Calculated properties

Crystal, Symmetry, System, Functional, Remark, Result
UBC, "Cmcm, orthorhombic", -, r²SCAN, -, E_form -0.5 eV atom⁻¹
willemite (Zn₂SiO₄), -, -, r2SCAN+rVV10, -, electron density-of-states effective mass 0.39 mₑ; density of states effective mass of holes m_dh 4.05 mₑ; minimum energy separation to the next conduction band for states near the CBM 2.78 eV; smallest principal value of the conduction-band effective mass tensor 0.38 mₑ; maximum directional electron effective mass 0.40 mₑ; abs(E_c↑ − E_c↓) 0.00 eV
MgZn2TeSe2, I-4m2, -, "a hybrid's calculation of manganese's light (HSE06 ΔSCF on r2SCAN+U's structure, scaled to measurement)", -, luminescence energy of divalent manganese 2.18 eV
CsAgZrSe₂S, "Cmcm, orthorhombic", -, G0W0@r2SCAN (with r2SCAN's spin-orbit coupling added), -, "theoretical direct bandgap E_g,dir (G0W0 with SOC) 1.50 eV; theoretical offset of the smallest direct gap above the band gap in G0W0 with SOC 0.00 eV"
Pb₁₅RhS₃₂, "P1, triclinic", -, HSE, -, theoretical energy band gap 0.2 eV
GaGe2Si15Te2, Cmc21, (001) surface, r2SCAN+D4, -, E_surf 0.1 J m-2
NaNdO2, I41/amd, -, r²SCAN, -, shear modulus of elasticity 46 GPa; modulus of elasticity 118 GPa
Nb₆Ni₁₆Ge₃As₄, "R-3m, rhombohedral", -, r²SCAN, -, magnetic moment per atom 0.0 μB per atom
ZnSi₃C₂N₂, "P-4m2, tetragonal", (001) face, r²SCAN, -, ionization energy 3.4 eV
Sn₁₂Ge₁₁OsO₄₈, "Cmmm, orthorhombic", -, B3LYP, -, theoretical E_gap with SO coupling 1.76 eV; ρ_calc 6.68 g/cc; decomposition energy (negative if stable) 79 meV atom⁻¹
BeGa₂O₄, "R-3, rhombohedral", substitutional N on the O site, "the study of a defect (r2SCAN, against HSE06's band edges)", -, E_f(defect) at E_F = (E_V + E_C)/2 for the most favorable chemical potentials 2.28 eV
CeTh₃Fe₄Si₄, "P4mm, tetragonal", -, r²SCAN, the magnetic order is undecided, magnetic moment per atom 0.1 μB per atom